NaMnPuCl6 in #163
functional: r²SCAN+U
mean Bader charge (Na): 0.90 e
mean Bader charge (Mn): 1.46 e
mean Bader charge (Pu): 2.08 e
mean Bader charge (Cl): -0.74 e

Pd2SnSb in #57
functional: DFT (r2SCAN)
volume: 20.3 Å³/atom

Rh2VAl in #139
functional: DFT (r2SCAN)
interband ε2 (3 eV): 20
interband ε2 (5 eV): 8.8

LaMgZn10 in #47
functional: DFT (r2SCAN)
nearest neighbours (Zn–Zn): 2.54 Å
nearest neighbours (Mg–Zn): 2.80 Å
nearest neighbours (La–Zn): 3.17 Å

C12H22Au2Cl6F4P2 in C2/m
functional: r²SCAN+rVV10
field gradient Vzz (P): -7.77 ×10²¹ V/m²
field gradient's asymmetry (P): 0.63
field gradient Vzz (F): 27.8 ×10²¹ V/m²
field gradient's asymmetry (F): 0.05

TiSe2 in #166
functional: r²SCAN+rVV10
unscreened plasma energy of free electrons: 1.80 eV
least unscreened plasma energy over polarisations: 0.62 eV
lowest plasmon: 6.83 eV
plasmonic quality −ε1/ε2 at 633 nm: 0.11
sunlight absorbed by an opaque piece: 59 %
daylight through a 10 nm film: 59 %
experiment: TiSe2 (P-3m1): plasma energy 0.992 eV (single crystal, in the basal plane, 300 K, Drude-Lorentz fit to infrared reflectance)

GdScGe in #139
functional: DFT (r2SCAN)
shear modulus: 51.4 GPa
Young's modulus: 125 GPa
Poisson ratio: 0.22
density: 6.45 g/cm³
hydrostatic bulk modulus: 74.3 GPa
universal anisotropy index: 0.24

Mg4SnSb in #123
functional: DFT (r2SCAN)
resistivity times mean free path along worst axis: 18.1 ×10⁻¹⁶ Ω m²

SnTaS3 in Pnma
functional: r²SCAN+rVV10
reflectance (450 nm): 29 %
reflectance (550 nm): 35 %
reflectance (633 nm): 42 %
reflectance (650 nm): 44 %

FeRhNbO6 in P42nm
functional: r²SCAN+U
computed least direct gap: 0.26 eV

Mg3Ag4In2Ga2 in #164
functional: DFT (r2SCAN)
wavelength (dip in reflectance): 610 nm
reflectance (dip in reflectance): 67 %

Ba2HfSnO6 in #225
functional: hybrid DFT (HSE06)
computed least direct gap: 5.83 eV
computed band gap with spin-orbit coupling: 5.83 eV
computed least direct gap with spin-orbit coupling: 5.83 eV